Simulation summary

Q: What does optB88-vdW give for C2NbSi2Ti3 [Pmm2, #25]?
A: The ΔH_f is -0.3 eV atom⁻¹.

Q: What does DFT-PBEsol give for ordered AgIn0.5Ga0.5Se2 [I-4, #82] (remark: doubtful: the gap is so narrow that the bands may be crossed or inverted)?
A: The calculated minimum vertical band gap is 0.045 eV.
In the lab, AgIn0.5Ga0.5Se2 (alloy, I-42d) shows a band gap of 1.4 eV (optical transmission edge).

Q: What does DFT-PBE give for a sheet of CaO?
A: The geometric thickness (center to center of the outermost atoms) is 2.400 angstrom, the lattice parameter a is 3.330 angstrom and the mean distance d_avg of the 5 nearest atoms from the Ca site is 2.357 angstrom.

Task: estimate the WC result for C54-titanium disilicide ((001) plane strained biaxially by -1%).
Answer: D(E) averaged from about 0.2 eV below to about 0.2 eV above E_F 0.355 states/eV per atom

Task: estimate the DFT-PBEsol result for AlBP2 [P-4m2, #115] (+4.5% shear, axes [110] and [001]).
Answer: strain-induced change in total energy 8.643 meV per atom and shear stress τ 3.913 GPa

Q: What does PBEsol0 give for ordered Si0.5Ge0.5 [P3m1, #156]?
A: The calculated minimum vertical band gap is 1.679 eV.

Q: What does DFT-PBE give for InS2Ta [P6_3/mmc, #194]?
A: The lowest zone-centre optic mode frequency (negative when imaginary) is 13.57 cm⁻¹.

Q: What does DFT-PBE give for zinc(II) oxide (-1% uniaxial deformation along [0001])?
A: The lattice parameter a is 3.297 angstrom, the unit cell dimension c is 5.253 angstrom, the D_calc is 5.464 g/cm³, the mean NN distance is 2.001 angstrom, the smallest first-neighbour distance of zinc is 2.001 angstrom and the d_max from Zn to its first coordination shell is 2.009 angstrom.
Experimentally, unstrained ZnO (P63mc) has a density of 5.61 g/cm³ (bulk). Experimentally, unstrained ZnO (wurtzite, P63mc) has a = 3.249, c = 5.204 Å.

Task: estimate the DFT (LDA) result for Ga5AlP6 [P3m1] (+0.5% uniaxial strain along [1-100]).
Answer: calculated band-gap energy 1.2 eV

Task: estimate the HSE06@PBE result for spinel magnesium indate [Fd-3m, #227].
Answer: calculated band-gap energy 3.5 eV

Task: estimate the PBE+D3(BJ) result for ordered AlAs0.5Sb0.5 [R3m, #160].
Answer: calculated band-gap energy 0.4 eV

Task: estimate the DFT-PBE result for GeO6SiZr [P2, #3].
Answer: calculated minimum vertical band gap 4.593 eV